First-principles data

Compound; Space group; Case; Theory; Result; expt.
iron monoaluminide; Pm-3m; +2% biaxial strain in the (001) plane, other dimensions held; PBEsol; "density of states within about 0.2 eV of the Fermi level 1.187 states/eV per atom; mean Fermi velocity 2.830 10⁵ m/s; spin polarisation near the Fermi level -78.25 %; largest spin moment on one atom 0.807 μB"; unstrained FeAl (Pm-3m): ordered moment 0 μB (for Fe)
bismuth diselenide; C2/m; -; r2SCAN+D3(BJ); volume 27.8 Å³ per atom; -
HfZrNbN3; P3m1; +1.6% biaxial strain in the (0001) plane; PBEsol; "density of states within about 0.2 eV of the Fermi level 0.353 states/eV per atom; energy relative to the unstrained cell 8.083 meV/atom; mean in-plane stress, positive in tension 7.191 GPa"; -
NbTaC; P3m1; +3% biaxial strain in the (11-20) plane; PBEsol; strain normal to the (11-20) plane -1.754 %; -